NbW$_{7}$ in P4/mmm by SCAN+rVV10 => computed bandgap energy 0.00 eV
ScPdP in F$\bar{4}$3m, on the lattice of ScPdAs by HSE06 => computed bandgap energy 0.91 eV
Bi$_{3}$S$_{3}$O$_{2}$ in I4/mmm, -3% uniaxial strain along [100] by HSE06+D3(BJ) => computed bandgap energy 0.36 eV
skutterudite IrSb$_{3}$, -1.6% biaxial strain in the (111) plane by optB88-vdW (remark: doubtful: the gap is so narrow that the bands may be crossed or inverted) => computed bandgap energy 0.07 eV
Li2O in Fm-3m, -0.5% uniaxial strain along [001] by DD-RSH-CAM (remark: doubtful: differences from other cells or methods may come from unequal k-meshes, smearings or other settings) => computed bandgap energy 8.87 eV; vs lab value: unstrained Li2O (Fm-3m): optical gap = 6.6 eV (optical absorption)
hexagonal diamond Si in P63/mmc, -2% biaxial strain in the (11-20) plane by CAM-B3LYP => computed bandgap energy 3.26 eV; vs lab value: unstrained Si (4-layer polytype, P63/mmc): band gap = 1.2 eV (optical transmission)
Cd$_{2}$OTe in P3m1, at 1 GPa by HSE06 => computed bandgap energy 0.00 eV
Au$_{2}$Cu in C2/m by HSE06 => computed bandgap energy 0.00 eV
Te$_{2}$Se in R3m, +2.4% biaxial strain in the (0001) plane by MN15 => computed bandgap energy 1.49 eV
ZrAg$_{3}$ in P6$_{3}$/mmc by PBEsol => computed bandgap energy 0.00 eV
HgZnSSe in R3m, -1.5% biaxial strain in the (0001) plane, other dimensions held by HSE06 => computed bandgap energy 0.67 eV
Ta5Ru in Cmmm by SG4 => computed bandgap energy 0.00 eV
3R-NbS2 in R3m, +1% biaxial strain in the (0001) plane, other dimensions held by HSE06+D3(BJ) => computed bandgap energy 0.00 eV; vs lab value: unstrained NbS2 (2H, P63/mmc): band gap = 0 eV (a metal, no gap)
YScCu2Ga2 in P-3m1 by r2SCAN+SOC => computed bandgap energy 0.00 eV
Pd$_{2}$In$_{3}$ in P$\bar{3}$m1, +2.4% uniaxial strain along [0001] by TM => computed bandgap energy 0.00 eV
BeZnTeS in Cm by HSE06 => computed bandgap energy 2.59 eV